DFT results

Crystal; Symmetry; Case; Functional; Result; experiment
GeS; -; freestanding sheet; HSE06@PBE; valence band maximum below the vacuum level 4.8 eV; -
AlLuO3; P3m1, #156; on the lattice of ScLuO3; DFT-PBE; static dielectric constant 22; AlLuO3 (hexagonal): static permittivity = 10 (film, accumulation capacitance)
B2 AlRu; -; at 7.5 GPa; RPBE; "near-Fermi-level density of states (DOS, window half-width ≈ 0.2 eV) 0.786 states/eV per atom; average vF 5.588 10⁵ m/s"; -
Se; P3_121, #152; +2% biaxial strain in the (0001) plane; DFT (LDA); computed direct band gap 0.452 eV; unstrained Se (P3221): smallest direct gap = 1.95 eV (at an unstated temperature)
fcc Ir; -; -; DFT (LDA); "density of states at the Fermi energy 0.890 states/eV per atom; average vF 8.256 10⁵ m/s; Hill-averaged shear modulus GH 251.9 GPa; modulus of elasticity (Hill average) 626.4 GPa; elastic stiffness constant C11 674.0 GPa; elastic stiffness constant C12 273.1 GPa"; shear modulus = 208 GPa (293 K), Young's modulus = 517 GPa (fcc, 293 K, static), C11 = 580 GPa (single crystal, 300 K), C12 = 242 GPa (fcc, 298 K)
Cs2TlNiF6; Fm-3m; -; DFT-PBEsol; "near-Fermi-level density of states (DOS, window half-width ≈ 0.2 eV) 0.218 states/eV per atom; spin polarization P close to the Fermi level 99.95 %; maximum atom-resolved spin moment 0.966 Bohr magnetons"; -
CuGaO2; P3m1; -; PBE+D3(BJ); "near-Fermi-level density of states (DOS, window half-width ≈ 0.2 eV) 0.406 states/eV per atom; average vF 1.262 10⁵ m/s"; -
RbYS2; R-3m; +2% biaxial strain in the (11-20) plane, other dimensions held; DFT-PBEsol; frequency of the lowest Γ-point optical mode (negative values denote imaginary frequencies) 69.98 cm-1; -